- Ga3Al2As4Bi (space group R3m): PBE bulk modulus K 56 GPa
- Cu (space group Fm-3m): WC (remark: doubtful) bulk modulus K 179 GPa [experiment: bulk modulus 140 GPa (cold-drawn)]
- WC-type VN (space group P-6m2): PET-MAD-S 1.6 (machine-learned potential) bulk modulus K 298 GPa [experiment: VN (Fm-3m): bulk modulus 268 GPa (single crystal, film, Voigt-Reuss-Hill average of measured single-crystal elastic constants)]
- Ag3Sb (space group Pmm2): PBEsol bulk modulus K 95 GPa
- BeCdZnTe3 (space group P3m1): SevenNet-0+D3(BJ) (machine-learned potential) bulk modulus K 47 GPa
- ZnO: PBE+D3(BJ) bulk modulus K 137 GPa [experiment: bulk modulus 142.56 GPa (wurtzite, single crystal, 298 K, adiabatic, Hill average, ultrasonic pulse)]
- Al3PAs2 (space group P3m1), at the lattice parameters of Ga3PAs2: GFN1-xTB (tight binding) bulk modulus K 42 GPa
- B2 NiAl (space group Pm-3m): CHGNet 0.3.0 (machine-learned potential) bulk modulus K 159 GPa [experiment: bulk modulus 166 GPa]